{"formula": "orthorhombic Li2SrGeO4 (lithium strontium germanate)", "sg": "No. 31", "xc": "r²SCAN", "shear modulus μ [GPa]": 39.3, "E [GPa]": 102}
{"formula": "rhombohedral SrNiF6", "sg": "No. 166", "xc": "r²SCAN+U", "shear modulus μ [GPa]": 30, "E [GPa]": 77}
{"formula": "cubic Li2O (lithia)", "sg": "No. 225", "xc": "r²SCAN", "shear modulus μ [GPa]": 76, "E [GPa]": 177, "lab value": "Young's modulus = 140 GPa (ceramic)"}
{"formula": "cubic Nb12Ge3Sb", "sg": "No. 202", "xc": "r²SCAN", "shear modulus μ [GPa]": 67, "E [GPa]": 178}
{"formula": "CaIn2N2", "sg": "P63/mmc", "xc": "r²SCAN", "shear modulus μ [GPa]": 69, "E [GPa]": 170}
{"formula": "rhombohedral Co4BeGaSi2", "sg": "No. 166", "xc": "r²SCAN", "shear modulus μ [GPa]": 111, "E [GPa]": 286}
{"formula": "tetragonal YMgSn", "sg": "No. 139", "xc": "r²SCAN", "shear modulus μ [GPa]": 42, "E [GPa]": 103}
{"formula": "monoclinic KAsS2", "sg": "No. 14", "case": "NM calculation", "xc": "r²SCAN+rVV10", "shear modulus μ [GPa]": 6, "E [GPa]": 15.8}
{"formula": "triclinic KCO2F (potassium fluoroformate)", "sg": "No. 1", "xc": "r²SCAN", "shear modulus μ [GPa]": 6.3, "E [GPa]": 16.3}
{"formula": "trigonal Li3LuAs2", "sg": "No. 164", "xc": "r²SCAN", "shear modulus μ [GPa]": 52}
{"formula": "hexagonal HfCo3B2", "sg": "No. 191", "xc": "GGA-PBEsol", "shear modulus μ [GPa]": 170, "E [GPa]": 422}
{"formula": "Li2TiF6", "sg": "P-31m", "xc": "r²SCAN", "shear modulus μ [GPa]": 45.1, "E [GPa]": 111}
{"formula": "cubic ZnO (zinc(II) oxide)", "sg": "No. 216", "xc": "r²SCAN", "shear modulus μ [GPa]": 41, "E [GPa]": 113, "lab value": "ZnO (P63mc): Young's modulus = 124 GPa (298 K); ZnO (wurtzite, P63mc): shear modulus = 45.55 GPa (single crystal, 293 K, Hill average from single-crystal constants, ultrasonic pulse)"}
{"formula": "tetragonal ThCoIn5", "sg": "No. 123", "xc": "r²SCAN", "shear modulus μ [GPa]": 40, "E [GPa]": 102}
{"formula": "tetragonal LaRu2P2", "sg": "No. 139", "xc": "r²SCAN", "shear modulus μ [GPa]": 69, "E [GPa]": 174}
{"formula": "monoclinic ordered TaNiGe0.25Si0.75", "sg": "No. 6", "xc": "r²SCAN", "shear modulus μ [GPa]": 103, "E [GPa]": 269}
{"formula": "orthorhombic Cr3GeC", "sg": "No. 63", "case": "NM calculation", "xc": "r²SCAN", "shear modulus μ [GPa]": 98.9, "E [GPa]": 259}
{"formula": "monoclinic CaTiGeO5", "sg": "No. 9", "xc": "r²SCAN", "shear modulus μ [GPa]": 38.8, "E [GPa]": 105}
{"formula": "hexagonal zirconium ruthenium phosphide", "xc": "r²SCAN", "shear modulus μ [GPa]": 95.5, "E [GPa]": 251}
{"formula": "CaSn", "sg": "P4/mmm", "xc": "r²SCAN", "shear modulus μ [GPa]": 28, "E [GPa]": 69}
{"formula": "tetragonal RbHI2", "sg": "No. 140", "xc": "r²SCAN+rVV10", "shear modulus μ [GPa]": 5.9, "E [GPa]": 15.2}
{"formula": "orthorhombic MgTi2CN2", "sg": "No. 71", "xc": "r²SCAN", "shear modulus μ [GPa]": 181.9, "E [GPa]": 432}
{"formula": "cubic PdAsS", "sg": "No. 198", "xc": "r²SCAN", "shear modulus μ [GPa]": 41, "E [GPa]": 110}
{"formula": "orthorhombic BeICl", "sg": "No. 65", "xc": "r²SCAN+rVV10", "shear modulus μ [GPa]": 7.4, "E [GPa]": 18.8}
{"formula": "rhombohedral YbNbN2", "sg": "No. 166", "xc": "r²SCAN", "shear modulus μ [GPa]": 157.8, "E [GPa]": 387}
{"formula": "rhombohedral BiRhO3", "sg": "No. 161", "xc": "r²SCAN", "shear modulus μ [GPa]": 58, "E [GPa]": 155}
{"formula": "ZrMoO2(PO4)2", "sg": "P4/n", "xc": "r²SCAN+rVV10", "shear modulus μ [GPa]": 55.9, "E [GPa]": 130}
{"formula": "Zn3In2O6", "sg": "R3m", "xc": "r²SCAN", "shear modulus μ [GPa]": 48, "E [GPa]": 130}
{"formula": "triclinic K2SiTe4", "sg": "No. 2", "xc": "r²SCAN+rVV10", "shear modulus μ [GPa]": 5.8, "E [GPa]": 15.2}
{"formula": "orthorhombic magnesium silicon nitride", "xc": "r²SCAN+rVV10", "shear modulus μ [GPa]": 113, "E [GPa]": 283, "lab value": "shear modulus = 113 GPa (powder), Young's modulus = 281 GPa (ceramic)"}
{"formula": "NaTeOF5", "sg": "P1", "xc": "r²SCAN", "shear modulus μ [GPa]": 9, "E [GPa]": 21}
{"formula": "orthorhombic GdMnNiB6", "sg": "No. 44", "xc": "r²SCAN", "shear modulus μ [GPa]": 150.3}